{"compound": "Zn2GeSi2O8", "space_group": "P-1", "method": "r2SCAN", "theoretical largest eigenvalue gap in the neighborhood of the Fermi level [eV]": 2.796, "theoretical energy of the lowest unoccupied state relative to the highest occupied state [eV]": 2.796}
{"compound": "InSc₂F₇", "space_group": "Cmmm", "system": "neutral fluorine-site vacancy (site 1 of 3), supercell of 30 atoms", "method": "PBEsol", "theoretical largest eigenvalue gap in the neighborhood of the Fermi level [eV]": 2.945, "theoretical energy of the lowest unoccupied state relative to the highest occupied state [eV]": 0.317}
{"compound": "Sb2STe2", "space_group": "P-1", "method": "PBE0", "theoretical largest eigenvalue gap in the neighborhood of the Fermi level [eV]": 1.017, "theoretical energy of the lowest unoccupied state relative to the highest occupied state [eV]": 1.017}
{"compound": "HgCsFCl₂", "space_group": "P2₁/m", "system": "substitutional sulfur on the fluorine site, 1-in-6 replacement", "method": "DD-PBE0", "theoretical largest eigenvalue gap in the neighborhood of the Fermi level [eV]": 3.889, "theoretical energy of the lowest unoccupied state relative to the highest occupied state [eV]": 3.889, "cell spin magnetic moment [Bohr magnetons]": 1, "max. atomic spin moment ms [Bohr magnetons]": 0.501}
{"compound": "Ba2SrBr6", "space_group": "P31m", "method": "PBEsol0", "theoretical largest eigenvalue gap in the neighborhood of the Fermi level [eV]": 5.433, "theoretical energy of the lowest unoccupied state relative to the highest occupied state [eV]": 5.433}
{"compound": "In5AlP2As4", "space_group": "Cm", "method": "TM", "theoretical largest eigenvalue gap in the neighborhood of the Fermi level [eV]": 0.506, "theoretical energy of the lowest unoccupied state relative to the highest occupied state [eV]": 0.506}
{"compound": "VTiSc₂O₆", "space_group": "R3", "system": "substitutional hafnium on the scandium site (site 2 of 2), 25% Hf substitution", "method": "HSE06", "remark": "not the ground state; doubtful", "theoretical largest eigenvalue gap in the neighborhood of the Fermi level [eV]": 3.117, "theoretical energy of the lowest unoccupied state relative to the highest occupied state [eV]": 1.448, "cell spin magnetic moment [Bohr magnetons]": 5, "max. atomic spin moment ms [Bohr magnetons]": 2.524}
{"compound": "K2Li2SeTe", "space_group": "P4mm", "system": "P substituting for Te, 1 in 4", "method": "PBEsol", "theoretical largest eigenvalue gap in the neighborhood of the Fermi level [eV]": 2.027, "theoretical energy of the lowest unoccupied state relative to the highest occupied state [eV]": 0.000}
{"compound": "K4Cu2AsSb", "space_group": "Amm2", "system": "neutral K vacancy (site 2 of 2), 32-atom cell", "method": "HSE06", "theoretical largest eigenvalue gap in the neighborhood of the Fermi level [eV]": 1.594, "theoretical energy of the lowest unoccupied state relative to the highest occupied state [eV]": 0.000}
{"compound": "Na2TiTeO6", "space_group": "R3", "system": "neutral Te vacancy, 40-atom cell", "method": "LDA", "theoretical largest eigenvalue gap in the neighborhood of the Fermi level [eV]": 1.982, "theoretical energy of the lowest unoccupied state relative to the highest occupied state [eV]": 0.000}
{"compound": "tin monosulfide", "space_group": "P2₁/m", "system": "neutral oxygen in an interstitial position, supercell of 32 atoms", "experiment": "undoped SnS (α, herzenbergite): band gap = 1.1 eV (bulk)", "method": "HSE06", "theoretical largest eigenvalue gap in the neighborhood of the Fermi level [eV]": 1.044, "theoretical energy of the lowest unoccupied state relative to the highest occupied state [eV]": 1.044}
{"compound": "wolframite-type magnesium tungstate", "space_group": "P2/c", "system": "substitutional zinc on the tungsten site, 1-in-4 replacement", "experiment": "undoped MgWO4 (wolframite, monoclinic, P2/c): band gap = 4.06 eV", "method": "DD-r²SCANH", "remark": "doubtful", "theoretical largest eigenvalue gap in the neighborhood of the Fermi level [eV]": 2.598}
{"compound": "InHg₂AgSe₄", "space_group": "I4̄2m", "method": "HSE06", "theoretical largest eigenvalue gap in the neighborhood of the Fermi level [eV]": 0.351, "theoretical energy of the lowest unoccupied state relative to the highest occupied state [eV]": 0.351}
{"compound": "HfSSe", "space_group": "P1", "system": "As substituting for Se (site 1 of 5), 1 in 10", "method": "HISS", "theoretical largest eigenvalue gap in the neighborhood of the Fermi level [eV]": 0.825, "theoretical energy of the lowest unoccupied state relative to the highest occupied state [eV]": 0.000, "max. atomic spin moment ms [Bohr magnetons]": 0.371}
{"compound": "VCuMgO₄", "space_group": "Cmcm", "method": "HISS", "theoretical largest eigenvalue gap in the neighborhood of the Fermi level [eV]": 3.422, "theoretical energy of the lowest unoccupied state relative to the highest occupied state [eV]": 3.422}
{"compound": "ilmenite-type LiNbO3", "space_group": "R-3", "system": "Fe substituting for Li, 1 in 8", "experiment": "undoped LiNbO3 (trigonal, R3c): band gap = 4.2 eV (single crystal)", "method": "HSE06", "remark": "doubtful: the run may have ended in a false, metastable or unconverged electronic or spin state", "theoretical largest eigenvalue gap in the neighborhood of the Fermi level [eV]": 2.068, "theoretical energy of the lowest unoccupied state relative to the highest occupied state [eV]": 0.000}
{"compound": "Mo₂Zn₃O₉", "space_group": "P2₁/m", "system": "substitutional vanadium on the molybdenum site (site 1 of 2), 1-in-4 replacement", "method": "SCAN0", "remark": "doubtful: a label or description may not fit the structure that was computed", "theoretical largest eigenvalue gap in the neighborhood of the Fermi level [eV]": 4.031}
{"compound": "stannite HgCu₂GeS₄", "space_group": "I4̄2m", "experiment": "HgCu2GeS4 (high-temperature orthorhombic, Pmn21): band gap = 1.6 eV", "method": "HSE12s", "theoretical largest eigenvalue gap in the neighborhood of the Fermi level [eV]": 1.444, "theoretical energy of the lowest unoccupied state relative to the highest occupied state [eV]": 1.444}
{"compound": "TlKRb₂Br₄", "space_group": "P2/m", "system": "neutral potassium-on-rubidium antisite (site 2 of 2), supercell of 32 atoms", "method": "PBEsol", "theoretical largest eigenvalue gap in the neighborhood of the Fermi level [eV]": 3.604, "theoretical energy of the lowest unoccupied state relative to the highest occupied state [eV]": 3.604}
{"compound": "AcKCl₄", "space_group": "P4/mmm", "system": "neutral hydrogen in an interstitial position, supercell of 24 atoms", "method": "HSE06", "theoretical largest eigenvalue gap in the neighborhood of the Fermi level [eV]": 4.924, "theoretical energy of the lowest unoccupied state relative to the highest occupied state [eV]": 4.924, "cell spin magnetic moment [Bohr magnetons]": 1}
{"compound": "BiSb5Te9", "space_group": "P3m1", "method": "SCAN0", "theoretical largest eigenvalue gap in the neighborhood of the Fermi level [eV]": 1.010, "theoretical energy of the lowest unoccupied state relative to the highest occupied state [eV]": 1.010}
{"compound": "polonium dioxide", "space_group": "Fm3̄m", "system": "substitutional tellurium on the polonium site, 1-in-16 replacement", "method": "r²SCAN0", "theoretical largest eigenvalue gap in the neighborhood of the Fermi level [eV]": 3.231, "theoretical energy of the lowest unoccupied state relative to the highest occupied state [eV]": 3.231}
{"compound": "alpha-lithium oxide", "system": "substitutional chromium on the lithium site, 1-in-32 replacement", "experiment": "undoped Li2O (Fm-3m): band gap = 8.0 eV (single crystal)", "method": "r2SCAN", "theoretical largest eigenvalue gap in the neighborhood of the Fermi level [eV]": 2.723, "theoretical energy of the lowest unoccupied state relative to the highest occupied state [eV]": 2.005}
{"compound": "Ge₂N₂O", "space_group": "Cmc2₁", "method": "HSE06", "theoretical largest eigenvalue gap in the neighborhood of the Fermi level [eV]": 4.449, "theoretical energy of the lowest unoccupied state relative to the highest occupied state [eV]": 4.449}
{"compound": "In₂BaS₂Se₂", "space_group": "Cccm", "method": "r²SCAN+D3(BJ)-ATM", "theoretical largest eigenvalue gap in the neighborhood of the Fermi level [eV]": 2.547, "theoretical energy of the lowest unoccupied state relative to the highest occupied state [eV]": 2.547}
{"compound": "GaAl5P6", "space_group": "P-4m2", "system": "neutral P vacancy (site 2 of 3), 48-atom cell", "method": "DD-r²SCANH", "remark": "doubtful", "theoretical largest eigenvalue gap in the neighborhood of the Fermi level [eV]": 1.199, "cell spin magnetic moment [Bohr magnetons]": 1}
{"compound": "AlSc₄YN₆", "space_group": "Pm", "method": "r2SCAN", "theoretical largest eigenvalue gap in the neighborhood of the Fermi level [eV]": 0.596, "theoretical energy of the lowest unoccupied state relative to the highest occupied state [eV]": 0.596}
{"compound": "HgCd₅Se₄Te₂", "space_group": "Cm", "system": "neutral selenium-on-tellurium antisite (next to 4 Cd), supercell of 36 atoms", "method": "HSE12", "theoretical largest eigenvalue gap in the neighborhood of the Fermi level [eV]": 1.371, "theoretical energy of the lowest unoccupied state relative to the highest occupied state [eV]": 1.371}
{"compound": "TiMg₆O₈", "space_group": "Fm3̄m", "system": "neutral oxygen-site vacancy (6-fold site), supercell of 30 atoms", "method": "B3PW91", "theoretical largest eigenvalue gap in the neighborhood of the Fermi level [eV]": 2.359, "theoretical energy of the lowest unoccupied state relative to the highest occupied state [eV]": 2.331}
{"compound": "silicon", "space_group": "C2/m", "experiment": "Si (diamond cubic, Fd-3m): band gap = 1.12 eV (300 K, absorptance spectroscopy with Tauc analysis)", "method": "HSE06", "theoretical largest eigenvalue gap in the neighborhood of the Fermi level [eV]": 1.190, "theoretical energy of the lowest unoccupied state relative to the highest occupied state [eV]": 1.190}
{"compound": "Ga₈P₅Sb₃", "space_group": "R3", "system": "neutral antimony-on-gallium antisite (next to 4 P), supercell of 32 atoms", "method": "HSEsol", "theoretical largest eigenvalue gap in the neighborhood of the Fermi level [eV]": 0.394, "theoretical energy of the lowest unoccupied state relative to the highest occupied state [eV]": 0.394}
{"compound": "Cs4KLiFe2F12", "space_group": "R-3m", "system": "Mn substituting for Fe, 1 in 4", "method": "HSE06", "remark": "doubtful", "theoretical largest eigenvalue gap in the neighborhood of the Fermi level [eV]": 3.753}